Q: What does HSE06+D3 give for C8H18N2Te4 in C2/m?
A: The calculated E_g is 1.31 eV.

Q: What does AM05 give for Cu2CdSnS4 in Pmm2?
A: The calculated E_g is 0.00 eV.
Measurements on Cu2CdSnS4 (I-42m) find a band gap of 1.45 eV.

Q: What does HSE06 give for LaYAl2 in Fm-3m?
A: The calculated E_g is 0.00 eV.

Q: What does r2SCAN give for CoNi2In3 in P4/mmm?
A: The calculated E_g is 0.00 eV.

Q: What does HSE06+D3(BJ) give for C11H17NO3 in P1 (-1.5% [001] uniaxial strain)?
A: The calculated E_g is 5.65 eV.

Task: estimate the PBE0 result for Pb2CdSnSe4 in P3m1 (on the lattice of Pb2CdZnSe4).
Answer: calculated E_g 1.62 eV

Task: estimate the HSE06 result for AlB2-type TiB2 (+2.4% [11-20] uniaxial strain).
Answer: calculated E_g 0.00 eV
In the lab, unstrained TiB2 (P6/mmm) shows a band gap of 0 eV (a metal, no gap).

Task: estimate the HSE06 result for TiZnPb2 in P4/mmm.
Answer: calculated E_g 0.00 eV

Task: estimate the LDA result for C14H16N2O6 in P-1 (external pressure of 2 GPa).
Answer: calculated E_g 1.59 eV

Q: What does HSEsol give for LiLa2FeO6 in R-3 (remark: not the ground state)?
A: The calculated E_g is 2.57 eV.

Q: What does HSE12 give for K4Pb4As2SbP in Cm?
A: The calculated E_g is 0.78 eV.

Task: estimate the HSE06 result for V5In in Cmmm.
Answer: calculated E_g 0.00 eV